First-principles data

crystal & symmetry & system & method & remark & result & experiment \\
\hline
Pd3Au3Ga2 & P-62m & (10-10)-oriented surface, 12.2 Å slab & r²SCAN & - & calculated band gap 0.00 eV & - \\
La6Ag5Al & Cmmm & - & BLYP & doubtful: it includes the strain energy of another functional's geometry & energy of formation -0.32 eV/atom & - \\
SrGaAlSe4 & P4/nbm & - & r2SCAN+D3(BJ)-ATM & - & energy of formation -1.35 eV/atom & - \\
Cd4SnS4Se & R3m & (11-20)-oriented surface, 5.8 Å slab & HSE06 & doubtful: it includes the strain energy of another functional's geometry & surface energy 0.57 J/m2 & - \\
Co3Al4 & R-3m & - & LDA & doubtful: it includes the strain energy of another functional's geometry & energy of formation -0.54 eV/atom & - \\
phenacite-type zinc orthogermanate & - & - & DSH & - & calculated widest gap near the Fermi level 5.925 eV; calculated gap between filled and empty levels 5.925 eV & band gap 4.4 eV (powder, diffuse reflectance) \\
Ta4NbMo2C7 & Cm & - & HSE06 & - & density of states within about 0.4 eV of the Fermi level 0.312 states/eV per atom & - \\
YPdAuIn & F-43m & (110)-oriented surface, 4.8 Å slab & r2SCAN+SOC & doubtful: it includes the strain energy of another functional's geometry & surface energy 1.01 J/m2 & - \\
KSmF4 & Pnma & (001) surface, 15.3 Å film & HSE06 & - & largest spin moment on one atom 4.881 μB & - \\
IrCoCu2Al6 & P3m1 & Mn substituting for Ir, 1 in 4 & SOGGA & - & density of states within about 0.4 eV of the Fermi level 0.380 states/eV per atom & - \\
Au5Ag4In3 & Cm & - & GGA-PBEsol & doubtful & density of states within about 0.4 eV of the Fermi level 0.262 states/eV per atom & - \\
Ba2MgBi2 & C2/c & Na atom occupying a Mg lattice site, 1 of 6 replaced & GGA-PBEsol & - & substitution energy 0.72 eV & - \\